Q: What does DFT-HSE06 give for Sc2ZnSnN4 in Pm?
A: The average electron effective mass is 0.22 m_e.

Task: estimate the B3PW91 result for monoclinic CCl3F3Ge in No. 12 (on the lattice of CCl3F3Si).
Answer: theoretical band gap 6.68 eV

Task: estimate the RPA@r2SCAN result for LiNbO3-type zinc metatitanate in No. 161 (remark: doubtful: it includes the strain energy of another functional's geometry).
Answer: ΔHf -2.60 eV atom⁻¹
Measurements on ZnTiO3 (R-3) find a formation enthalpy of -309.1 kcal/mol (298 K).

Task: estimate the DFT-PBEsol result for orthorhombic CoPd in No. 51.
Answer: N(E) within ~0.2 eV of EF 1.100 states/eV per atom, ⟨vF⟩ 2.703 10⁵ m/s, spin polarization P close to the Fermi level -76.06 %, largest on-site spin moment 1.898 μ_B, magnetocrystalline anisotropy energy (positive for an easy axis) 0.007 meV atom⁻¹ and volumetric magnetocrystalline anisotropy Kmc (positive for easy axis, negative for easy plane) 0.084 MJ/m³
When CoPd (alloy, Fm-3m) is measured, the ordered moment is 2 μB (for Co, neutron diffuse scattering).

Q: What does DFT-r2SCAN give for orthorhombic Cs4AsI in No. 74?
A: The volume is 58.7 Å^3/atom.

Q: What does DFT (LDA) give for cubic Ta3VC4 in No. 221 (+1.6% uniaxial strain along [001], other dimensions held)?
A: The theoretical band gap is 0.00 eV.

Q: What does PET-OMat-S (machine-learned potential) give for tetragonal Ru3Ni2Cu in No. 99?
A: The bulk modulus K is 218 GPa.

Q: What does DFT-PBEsol give for hexagonal indium antimonide in No. 187 (remark: doubtful: the cell is unstable against strain in DFT)?
A: The C11 is 50.10 GPa, the C12 is 74.39 GPa, the C13 is 31.95 GPa, the C33 is 98.23 GPa and the C44 is 13.09 GPa.

Task: estimate the MACE-MPA-0 (machine-learned potential) result for orthorhombic Rh4Ni2Pd3 in No. 71.
Answer: bulk modulus K 197 GPa

Q: What does HSEsol give for monoclinic Li7Mg5Ni4Ag2 in No. 8 (-0.5% biaxial strain in the (001) plane)?
A: The N(E) within ~0.4 eV of EF is 0.315 states/eV per atom.

Q: What does DFT (LDA) give for C6H12O6Re2S2 in P-1 (at 8 GPa)?
A: The theoretical band gap is 1.06 eV.

Task: estimate the DFT-PBEsol result for tetragonal Cr7Al in No. 139.
Answer: density 7.074 g cm⁻³, mean NN distance 2.425 Å, unit cell dimension a 4.005 Å, cell parameter along the c axis 11.44 Å and average distance from the Al site to its 14 nearest neighbors 2.643 Å

Q: What does DFT-HSE06 give for orthorhombic TaTe3Se in No. 40 (remark: without LO-TO splitting)?
A: The ω_max(Γ) is 203 cm-1.

Task: estimate the DFT-r2SCAN result for orthorhombic CsRbMgI4 in No. 63 (remark: doubtful).
Answer: directional harmonic mean hole mass ⟨1/mh*⟩⁻¹ 1.165 m_e

Q: What does DFT-r2SCAN give for tetragonal CoCuAl2 in No. 139 (+2% uniaxial strain along [110], other dimensions held)?
A: The mean NN distance is 2.479 Å, the minimum first-shell distance around Al is 2.468 Å and the longest Al–X distance (X = first-shell neighbor) is 2.952 Å.

Task: estimate the DFT-PBEsol result for tetragonal lead iron tantalate in No. 123 (-1.2% biaxial strain in the (110) plane) (remark: not the ground state; doubtful).
Answer: volume 12.3 Å^3/atom

Q: What does HSE06+D3 give for CIF3 in Cmc21 (-0.75% biaxial strain in the (010) plane)?
A: The theoretical lowest direct band-gap energy E_dir is 4.686 eV, the energy difference ΔE with respect to the unstrained lattice is 0.409 meV atom⁻¹ and the half-trace of the in-plane stress tensor (compression negative) is -0.076 GPa.

Task: estimate the r2SCAN50 result for CsCl-type calcium telluride (at 1 GPa).
Answer: volume 29.3 Å^3/atom
Experiment gives CaTe (Fm-3m) at ambient pressure a volume of 31.93 Å³/atom (diffraction).

Q: What does SCAN give for rhombohedral HfCoNiSi3 in No. 160?
A: The N(E) within ~0.2 eV of EF is 0.324 states/eV per atom.

Task: estimate the DFT-PBEsol result for triclinic NbVPt14 in No. 2.
Answer: ΔHf -0.34 eV atom⁻¹

Task: estimate the DFT-r2SCAN result for In3GaP3As in Cm.
Answer: theoretical band gap 0.75 eV

Q: What does MEAM (force field) give for tetragonal MnNi5Fe2 in No. 139 (-3% biaxial strain in the (001) plane)?
A: The volume is 11.0 Å^3/atom.

Task: estimate the DFT (LDA) result for Sc3PbO in Pm-3m.
Answer: ΔHf -1.65 eV atom⁻¹

Q: What does DSH give for tetragonal CuBGeS4 in No. 82?
A: The theoretical band gap is 3.12 eV.

Q: What does DFT-r2SCAN give for cubic MgMnF6 in No. 225 (spins parallel)?
A: The largest on-site spin moment is 2.402 μ_B.

Task: estimate the DFT-PBEsol result for tetragonal Cs2KSnOF5 in No. 107 (-2.4% uniaxial strain along [110]).
Answer: volume 19.2 Å^3/atom

Q: What does SevenNet-0 (machine-learned potential) give for tetragonal Fe5Ga2Si in No. 139 (+0.75% biaxial strain in the (001) plane)?
A: The volume is 11.7 Å^3/atom.

Task: estimate the DFT-r2SCAN result for orthorhombic Hf3ScGe4Sb4 in No. 42.
Answer: N(E) within ~0.4 eV of EF 0.381 states/eV per atom

Q: What does r2SCAN+rVV10 give for orthorhombic IrCo5Al2 in No. 38?
A: The N(E) within ~0.2 eV of EF is 0.882 states/eV per atom, the spin polarization P close to the Fermi level is -66.31 % and the largest on-site spin moment is 1.813 μ_B.

Task: estimate the MACE-MPA-0 (machine-learned potential) result for trigonal TiVCrN3 in No. 156 (remark: without LO-TO splitting).
Answer: ω_max(Γ) 508 cm-1

Q: What does DFT-r2SCAN give for hexagonal molybdenum phosphide (+3.6% shear strain between [11-20] and [0001])?
A: The N(E) within ~0.2 eV of EF is 0.375 states/eV per atom, the ⟨vF⟩ is 6.334 10⁵ m/s, the energy difference ΔE with respect to the unstrained lattice is 10.29 meV atom⁻¹ and the shear component of the stress tensor is 6.315 GPa.

Q: What does DFT-r2SCAN give for orthorhombic Mn3Co3Ni2 in No. 71 (remark: doubtful)?
A: The volume is 11.7 Å^3/atom.